- SnPdMg (F4̄3m), wavelength: 633, thickness: 10: PBEsol minimum plasma frequency over polarization directions 7.45 eV, second-highest principal plasma energy divided by the highest 1, width of the transparency window above the lowest plasmon 0.00 eV, R at 633 nm 87 %, plasmonic quality factor −ε1/ε2 at 633 nm 4.00, L* value 88
- Li2Zn3SnN4 (I-42m): HSE06 calculated smallest direct band-gap energy Eg,dir 1.48 eV, calculated Eg (with SOC) 1.48 eV, ρ 5.72 g/cm³, energy relative to competing phases 74 meV per atom
- Ta₃FeBi₂O₁₂ (Pc): r2SCANh cell volume per atom 12.6 Å^3/atom
- 3R-CuYO₂, temperature: 300: Boltzmann equation in r2SCAN+U average phonon linewidth-to-frequency ratio at 300 K from the Boltzmann transport equation with r2SCAN+U 1.63 %, κC/(κP + κC) at T = 300 K (r2SCAN+U phonon BTE) 0.47 %
- Ca2Lu3N4 (R-3m): PBEsol cell volume per atom 15.9 Å^3/atom
- Lu₃B₅O₁₂ (Pmna): at 0 K, the Pockels tensor largest clamped electro-optic coefficient 0.00 pm/V, highest ratio of constant-strain n³r to relative permittivity along the field 0.00 pm/V, constant-strain EO figure of merit n³r in the most favorable direction 0.0 pm/V
- CuNd₂SbSe₅ (Pnma): r2SCAN+rVV10 ρ 6.55 g/cm³, energy relative to competing phases 67 meV per atom
- TaO2 (Pca21): r²SCAN calculated energy gap 0.00 eV [observed: TaO2 (P42/mnm): band gap = 0.3 eV (film, spectroscopic ellipsometry)]
- Si₁₂BC₁₁ (P3m1), spin-orbit: if heavy: phonons alone in r2SCAN, at 300 K ρph(300 K) 106.60 μΩ-cm, conduction-electron mean free path at 300 K calculated with r2SCAN plus any correction for spin-orbit interaction 4.1 nm
- rock-salt YS: G0W0@r2SCAN excited-electron lifetime at 2 eV from one-shot GW 5.3 fs, single-shot GW inelastic MFP of excited electrons at 2 eV 4.5 nm, single-shot GW inelastic MFP of excited electrons at 5 eV 1.0 nm, G0W0 quasiparticle lifetime of holes 2 eV below the Fermi level 2.8 fs, hot-hole inelastic mean free path λh at 2 eV from one-shot GW 1.6 nm
- SnCdSrGeO₆ (R3), (0001) surface plane: r²SCAN surface energy per unit area 0.73 J/m^2
- Ge₅P₁₂Se₅ (Pm): vdW-DF-cx net spin moment 0.00 μB/atom
- WV₂O₆ (P3̄1m): r2SCAN+U ρ 6.85 g/cm³ [observed: WV2O6 (trirutile, P42/mnm): density = 6.64 g/cm³ (powder, X-ray density)]
- V₂AgKTe₂O₁₂ (Cm): r2SCAN+U E_form -1.63 eV per atom
- Mo₄N₃H (P6₃/mmc), (112̄0) surface plane: PBEsol work function Φ 4.41 eV
- AlIr₄Ta₃ (P4/mmm): r²SCAN shear modulus G 127 GPa, Young's modulus 332 GPa
- Zr₂RhMnTe₂ (P4̄m2), (100) surface plane, no spin: r2SCAN+rVV10 surface energy per unit area 1.72 J/m^2
- triclinic NbS₃: G0W0@r2SCAN, with spin-orbit coupling where it matters, averaged at 300 K, over all directions mean G₀W₀ electron effective mass 0.64 mₑ
- Al₂GaTi (I4/mmm): r²SCAN ρ 4.56 g/cm³, energy relative to competing phases -2 meV per atom, atomization energy per atom 4.12 eV per atom, D(EF) 0.36 per eV per atom
- Zr₂ThGeO₈ (C2): r²SCAN E_form -3.35 eV per atom
- TaRhO₄ (I4₁md), temperature: 300: HSE06 κph at 300 K along the most thermally conductive direction, from the BTE at the HSE06 level 18.21 W/mK, isotropic average of κl at 300 K in the absence of isotopic disorder (HSE06 Boltzmann transport calculation) 17.74 W/mK, Γ_4ph/Γ_total of heat-carrying modes (300 K, BTE, HSE06) 4.0 %, cutoff MFP giving half of the total lattice thermal conductivity at 300 K by the BTE with the HSE06 hybrid functional 105.6 nm, HSE06 lattice thermal conductivity in the a direction at 300 K from the phonon BTE 17.48 W/mK, κ_lat along the b axis at 300 K from the phonon Boltzmann equation in HSE06 17.48 W/mK
- VMgO₂ (P4/mmm), temperature: 300: Boltzmann equation in PET-OMat, on a structure that the potential relaxed and DFT didn't relative weight of the Wigner coherence term in κ_lat at 300 K (BTE with an ML interatomic potential) 1.02 %, four-phonon scattering fraction for heat-carrying phonons at 300 K (BTE, MLIP) 12.9 %, Λ50 at 300 K (phonon BTE, MLIP) 27.9 nm, κph(300 K) along a from Boltzmann transport with a machine-learned force field 27.00 W/mK, κ_lat along the b axis at 300 K from the phonon Boltzmann equation with a machine-learned potential 27.00 W/mK, c-axis lattice thermal conductivity at 300 K from the Boltzmann transport equation with a machine-learned potential 23.39 W/mK
- Sr₄Ge₃N₂ (P2₁/m): r2SCAN+rVV10 current spin polarization (I_maj − I_min)/(I_maj + I_min) 0.00 %, rms group velocity of electrons at the Fermi energy 4.51 10⁵ m/s, minimum plasma energy ħω_p over all directions 0.31 eV, ρλ product 64.6 10⁻¹⁶ Ω m², resistivity–mean free path product along the most favorable axis 22.6 10⁻¹⁶ Ω m², plasma frequency along the direction where it is highest 3.32 eV
- Be₂TaC₂ (P3̄m1): r²SCAN net spin moment 0.00 μB/atom
- ZnLa₂O₄ (Pnma): r²SCAN E_form -3.06 eV per atom
- ScYTe₂Se₂ (P2₁/c): r²SCAN energy relative to competing phases 79 meV per atom
- Be₂Ge₅N₈ (P2₁/m), wavelength: 589: HSE06 with independent particles, at 589 nm refractive index n at 589 nm from the HSE06 band structure (below the direct band gap) 2.16, birefringence Δn at 589 nm from the HSE06 band structure (for a photon energy below the direct gap) 0.055
- InScSe₂ (R3̄m): vdW-DF-cx cell volume per atom 24.6 Å^3/atom
- Cr₂SiO₅ (I4₁/amd), compare: mixture: PBEsol V0 (PBEsol) 10.66 Å^3/atom, PBEsol formation energy -2.294 eV per atom, maximum atomic moment m_max at the PBEsol level 2.23 μ_B
- Sn₂Na₂O₃ (I2₁3): r2SCAN+rVV10 shear modulus G 29 GPa, Young's modulus 69 GPa
- orthorhombic SiSe₂: r2SCAN+rVV10 shear modulus G 7 GPa, Young's modulus 17 GPa
- Co₂Mg₃CaH₁₂ (P4̄m2), wavelength: 555, thickness: 200: r2SCAN, for the best-conducting or the mean polarisation (remark: above a zero of ε1 at 0.67 eV that is too damped to count) lowest plasmon resonance energy (max-conductivity or avg. polarization) 17.34 eV